Simulation summary

rev-vdW-DF2 gives Pt1 Se6 Sn1 Ti1 [P312] a D(E) averaged from about 0.4 eV below to about 0.4 eV above EF of 0.414 states/eV per atom.
vdW-DF2 gives AgRu [R-3m] a formation energy of 0.52 eV/atom.
PET-OMat-S (machine-learned potential) gives Pt2 Si4 Ti3 [P3m1] (remark: without LO-TO splitting) a highest-frequency Γ mode without LO–TO splitting of 421 cm-1.
LDA+SOC predicts that Cu5 Sc1 [F-43m] has a formation energy of -0.18 eV/atom.
PBEsol predicts that C3 N2 Ta1 Zr4 [R-3m] has an average volume per atom of 12.0 Å3/atom.
PBEsol gives Ca3Cu2Be2P4 [P-3m1] a formation energy of -0.81 eV/atom.
LAK gives Ti3VB4 [Cm] (+0.75% uniaxial strain along [100]) a D(E) averaged from about 0.2 eV below to about 0.2 eV above EF of 0.430 states/eV per atom.
SevenNet-0 (machine-learned potential) predicts that Bi4 Cd5 Sr1 [P-3m1] (-1% [11-20] uniaxial strain) (remark: doubtful: the cells may differ in a second way, such as a distortion that only some of them made, so their differences needn't come from the stated change) has a total energy per atom referenced to zero strain of -1.356 meV/atom and a stress along the uniaxial loading direction (positive for tension) of -0.049 GPa.
PET-OMat-S (machine-learned potential) gives Co3 Ni2 [P-3m1] an average volume per atom of 10.8 Å3/atom.
GFN1-xTB (tight binding) predicts that Mo1 Nb1 S6 W1 [P3m1] (+3% [11-20] uniaxial strain) (remark: doubtful: it relaxed to a cell whose proportions differ from the given one's by over 8%) has an average volume per atom of 17.1 Å3/atom.
Experiment gives C4H6I2N2Zn (Cmcm) at ambient pressure a volume of 17.37 Å³/atom (220 K, diffraction). vdW-DF3-opt2 gives C4H6I2N2Zn [Cmcm] (8 GPa) an average volume per atom of 12.1 Å3/atom.
LDA gives Ag5 Ti2 [I4/mmm] a formation energy of -0.05 eV/atom.